Computed values

According to r²SCAN+rVV10, Y2P (yttrium phosphide) [R-3m] has a bulk modulus K of 58 GPa.

According to r2SCAN, Y2FeNi3P4 (yttrium iron nickel phosphide) [P-4m2] has a bulk modulus K of 141 GPa.

According to r2SCAN, Mg4Ag3Zn2 intermetallic [C2/m] has a bulk modulus K of 67 GPa.

According to r²SCAN+rVV10, GaAlSb2 (gallium aluminum antimonide) [I-42d] has a bulk modulus K of 57 GPa.

According to r²SCAN+U, Sr4Fe4O11 (strontium iron oxide) [Cmmm] has a bulk modulus K of 150 GPa.

At the r2SCAN level, HgSrAs2O7 [P-1] shows a bulk modulus K of 71 GPa.

According to r2SCAN, Y(HCO2)3 [R3m] has a bulk modulus K of 91 GPa.

At the r²SCAN+rVV10 level, C16H14K2N6O5 [C2] shows a bulk modulus K of 16 GPa.

According to r²SCAN+rVV10, BaMg2Se3 (barium magnesium selenide) [Immm] has a bulk modulus K of 51 GPa.

According to r2SCAN, Pb2LuAl3O8 (lead lutetium aluminum oxide) [Pn-3m] has a bulk modulus K of 110 GPa.

According to r2SCAN, Pd4Sn3Ge (palladium tin germanide) [Pm] has a bulk modulus K of 115 GPa.

According to r2SCAN, Y2PdAl8 [P4/mmm] has a bulk modulus K of 90 GPa.

According to r²SCAN+rVV10, WMo3Se8 [P-6m2] has a bulk modulus K of 51 GPa.

According to r2SCAN, Y8C3NSe3 [R-3m] has a bulk modulus K of 99 GPa.

At the r2SCAN level, Ca2Pd3Bi2 [C2/m] shows a bulk modulus K of 70 GPa.

According to r2SCAN, Ca3Cu6Zn2 intermetallic [Im-3m] has a bulk modulus K of 67 GPa.

According to r2SCAN, ZnTeF6 [R-3] has a bulk modulus K of 19 GPa.

According to r2SCAN, MgZr2Se4 [P2/m] has a bulk modulus K of 62 GPa.

According to r²SCAN+rVV10, CdIn2Cl4 [Pbam] has a bulk modulus K of 19 GPa.

According to r²SCAN+rVV10, Ba3Rh2Bi4 intermetallic [C2/m] has a bulk modulus K of 46 GPa.

According to r2SCAN, Y2RuB10 (yttrium ruthenium boride) [Pbam] has a bulk modulus K of 186 GPa.

According to r²SCAN+rVV10, MoSeS [P-3m1] has a bulk modulus K of 54 GPa.

According to r2SCAN, Pt2Ag2Au5 intermetallic [P-1] has a bulk modulus K of 164 GPa.

According to r2SCAN, UMoC2 [Pnma] has a bulk modulus K of 246 GPa.

According to r2SCAN, Gd2WO6 (gadolinium tungsten oxide) [P2/c] has a bulk modulus K of 158 GPa.

According to r²SCAN+rVV10, BaYAuSe3 (barium yttrium gold selenide) [Cmcm] has a bulk modulus K of 54 GPa.

At the r2SCAN level, Y8Ge5Sb [I-4] shows a bulk modulus K of 70 GPa.

At the r2SCAN level, La2InN (lanthanum indium nitride) [Cmcm] shows a bulk modulus K of 70 GPa.

According to r²SCAN+rVV10, Sr4GaSb4 [P42/nmc] has a bulk modulus K of 38 GPa.

At the r2SCAN level, Tl2NiC4N4 [P21/c] shows a bulk modulus K of 20 GPa.

According to r2SCAN, TiNbAlC (titanium niobium aluminum carbide) [P-3m1] has a bulk modulus K of 166 GPa. When TiNbAlC (alloy, P63/mmc) is measured, the bulk modulus is 183 GPa (synchrotron XRD in diamond anvil cell).

According to r²SCAN+rVV10, Sn3As2Se6 [P-3] has a bulk modulus K of 35 GPa.